Calculated properties

Formula & Symmetry & Case & Functional & Result & measured \\
\hline
La4PdPS2 & P2/m, No. 10 & - & r2SCAN+D3(BJ) & density of states within about 0.2 eV of the Fermi level 0.580 states/eV per atom & - \\
Hf & Im-3m, No. 229 & - & HSE & density of states within about 0.2 eV of the Fermi level 1.623 states/eV per atom; mean Fermi velocity 4.490 10⁵ m/s & - \\
Ge2Te2Se & Cmc21, No. 36 & - & vdW-DF2 & density of states within about 0.2 eV of the Fermi level 0.463 states/eV per atom & - \\
Sn3S4Te2 & P3m1, No. 156 & - & r²SCAN & density of states within about 0.2 eV of the Fermi level 0.227 states/eV per atom & - \\
L12 Fe3Ga & Pm-3m & -1.5% uniaxial strain along [111] & GGA-PBEsol & density of states within about 0.2 eV of the Fermi level 0.565 states/eV per atom; mean Fermi velocity 2.647 10⁵ m/s; spin polarisation near the Fermi level -0.64 %; largest spin moment on one atom 2.291 μB; magnetocrystalline anisotropy (positive for an easy axis) -0.010 meV/atom; magnetocrystalline anisotropy per volume (positive for an easy axis) -0.134 MJ/m³ & unstrained Fe3Ga (Fm-3m): ordered moment = 1.5 μB (for Fe, 298 K, site A) \\
WTiSi2 & Pmn21 & -3.6% biaxial strain in the (010) plane & GGA-PBEsol & density of states within about 0.2 eV of the Fermi level 0.674 states/eV per atom; energy relative to the unstrained cell 40.52 meV/atom; mean in-plane stress, positive in tension -12.39 GPa & - \\
ordered IrGa0.2Al0.8 & P4/mmm, No. 123 & +4.5% shear strain between [110] and [001] & LDA & density of states within about 0.2 eV of the Fermi level 0.309 states/eV per atom & - \\
intermetallic V5Ru4Co & P4/mmm, No. 123 & - & LAK & density of states within about 0.2 eV of the Fermi level 0.706 states/eV per atom; spin polarisation near the Fermi level 69.69 %; largest spin moment on one atom 1.677 μB & - \\
intermetallic RuCu3Al4 & P4/mmm, No. 123 & - & LDA & density of states within about 0.2 eV of the Fermi level 0.270 states/eV per atom & - \\
intermetallic Hf4MnRh3 & P4/mmm, No. 123 & +2.4% uniaxial strain along [110] & HSE & density of states within about 0.2 eV of the Fermi level 0.404 states/eV per atom; energy relative to the unstrained cell 5.637 meV/atom; uniaxial stress, positive in tension 4.517 GPa & - \\
magnesium silver phosphide MgAg5P & P4/mmm, No. 123 & - & r²SCAN & density of states within about 0.2 eV of the Fermi level 0.310 states/eV per atom & - \\
intermetallic CoZn6Pd & P4/mmm, No. 123 & - & BEEF-vdW & density of states within about 0.2 eV of the Fermi level 0.530 states/eV per atom & - \\
intermetallic Pd4Cu5 & Immm, No. 71 & - & HSEsol & density of states within about 0.2 eV of the Fermi level 0.244 states/eV per atom & - \\
Fe3Al & Fm-3m & -1.2% uniaxial strain along [111] & r²SCAN & density of states within about 0.2 eV of the Fermi level 0.906 states/eV per atom; mean Fermi velocity 3.070 10⁵ m/s; spin polarisation near the Fermi level -63.06 %; largest spin moment on one atom 2.648 μB & unstrained Fe3Al (Fm-3m): ordered moment = 2.18 μB (for Fe) \\
intermetallic Sc3CoPt2 & P4/mmm, No. 123 & +0.75% biaxial strain in the (001) plane & GGA-PBEsol & density of states within about 0.2 eV of the Fermi level 0.610 states/eV per atom; magnetocrystalline anisotropy (positive for an easy axis) 0.022 meV/atom; magnetocrystalline anisotropy per volume (positive for an easy axis) 0.217 MJ/m³; orbital moment of the most magnetic element 0.041 μB; energy relative to the unstrained cell 0.921 meV/atom; mean in-plane stress, positive in tension 1.399 GPa & - \\
intermetallic ZrGa3 & I4/mmm, No. 139 & - & LDA & density of states within about 0.2 eV of the Fermi level 0.271 states/eV per atom; mean Fermi velocity 7.418 10⁵ m/s & - \\